Simulation summary

According to DFT (r2SCAN), Y₆ScInN₈ (P2/m) (ε_biax = -1% in the (100) plane) has a mean atomic volume of 14 Å³/atom. According to DFT (r2SCAN), Ti₂NbWC₃ (Cm) (ε_biax = +2.4% in the (001) plane) has a mean atomic volume of 12 Å³/atom. Experiment gives C3H9In (P42/n) at ambient pressure a volume of 10.27 Å³/atom (100 K, diffraction). According to PET-OMat-S+D3(BJ) (machine-learned potential), C₃H₉In (P4₂/n) (at 4.5 GPa) has a mean atomic volume of 8 Å³/atom. At the hybrid DFT (HSE06) level, Ag6Pd (R-3) shows a mean atomic volume of 17 Å³/atom. When C22H24S2 (P-1) at ambient pressure is measured, the volume is 9.79 Å³/atom (300 K, diffraction). At the r2SCAN+rVV10 level, C22H24S2 (P-1) (at 1.5 GPa) shows a mean atomic volume of 8 Å³/atom. In the lab, unstrained NbTe4 (P4/mcc) shows a volume of 27.67 Å³/atom (diffraction). At the DFT (r2SCAN) level, NbTe₄ (P4/mcc) (uniaxially strained by +2.25% along [001]) shows a mean atomic volume of 31 Å³/atom. According to PET-MAD-S 1.6 (machine-learned potential), In₄AlP₃SbAs (Cc) (P1 configuration, 100% heteroatomic pairs) has a mean atomic volume of 27 Å³/atom. In experiments on unstrained SeO2 (P42/mbc), the volume is 14.65 Å³/atom (173 K, diffraction). At the HSE06+D3 level, SeO₂ (Pmc2₁) (ε_biax = -1.5% in the (100) plane) shows a mean atomic volume of 14 Å³/atom. According to HISS, RbCl₂ (I4/mmm) (ε_biax = -1.5% in the (110) plane) has a mean atomic volume of 38 Å³/atom. According to DFT (r2SCAN), Mg2ZnHgSe4 (Cm) (+1% uniaxial strain along [100]) has a mean atomic volume of 26 Å³/atom. At the DFT (PBEsol) level, BaGa₂O₄ (Pnma) shows a mean atomic volume of 12 Å³/atom. According to DFT (r2SCAN), In4AlP2Sb3 (C2) has a mean atomic volume of 30 Å³/atom. At the MACE-MPA-0 (machine-learned potential) level, UV₂ (Fd-3m) shows a mean atomic volume of 16 Å³/atom. At the Stillinger-Weber (force field) level, Zn₅HgSe₃Te₃ (P3m1) (at 1 GPa) shows a mean atomic volume of 26 Å³/atom. At the SevenNet-0 (machine-learned potential) level, Mn13Fe3 (Amm2) (+1.2% biaxial strain in the (100) plane) shows a mean atomic volume of 11 Å³/atom. At the GFN1-xTB (tight binding) level, Pb₄SnSe₃Te₂ (R3m) (ε_biax = -1.5% in the (11-20) plane) shows a mean atomic volume of 26 Å³/atom. At the DFT (PBEsol) level, Mn₂CoInN (P4/mmm) shows a mean atomic volume of 11 Å³/atom. According to DFT (PBEsol), Cd₈S₆TeSe (Pm) has a mean atomic volume of 26 Å³/atom. According to mBEEF, V₂N (P4₂/mnm) has a mean atomic volume of 11 Å³/atom. At the LDA+SOC level, Cs₂AgAuSe₂ (P-6m2) shows a mean atomic volume of 29 Å³/atom. At the DFT (PBEsol) level, ZrSi₅Ge₆ (C222) shows a mean atomic volume of 23 Å³/atom. When C10H8Cl2F2N2Pt (P-1) is measured, the volume is 11.95 Å³/atom (150 K, diffraction). According to PET-OMAD-S+D3(BJ) (machine-learned potential), C₁₀H₈Cl₂F₂N₂Pt (P-1) has a mean atomic volume of 11 Å³/atom. At the rev-vdW-DF2 level, Mo₂Re₂SSe₇ (Cm) (uniaxially strained by -0.8% along [001]) shows a mean atomic volume of 20 Å³/atom. At the PET-OMat-S (machine-learned potential) level, MgHgS₂ (Cm) (ε_biax = +2% in the (001) plane) shows a mean atomic volume of 25 Å³/atom. At the SevenNet-0 (machine-learned potential) level, La10Ag8ZnCu (I4/mmm) shows a mean atomic volume of 28 Å³/atom. According to PET-OMat-S (machine-learned potential), SrCaNI (P-6m2) has a mean atomic volume of 25 Å³/atom. At the MACE-MPA-0 (machine-learned potential) level, Sc₂CoGa (P4/mmm) shows a mean atomic volume of 17 Å³/atom. At the DFT (PBEsol) level, Co₂Ag₂CuNi (C2/m) shows a mean atomic volume of 13 Å³/atom. At the HSE06+D3(BJ) level, C₁₂H₁₀Cl₂CdN₂O₄ (P-1) shows a mean atomic volume of 11 Å³/atom. According to DFT (r2SCAN), NiCu₂ (C2/m) (at 16 GPa) has a mean atomic volume of 10 Å³/atom. According to DFT-LDA, CTe₂ (Ibam) has a mean atomic volume of 28 Å³/atom. According to DFT (r2SCAN), Hf2FePdP2 (P-4m2) has a mean atomic volume of 16 Å³/atom.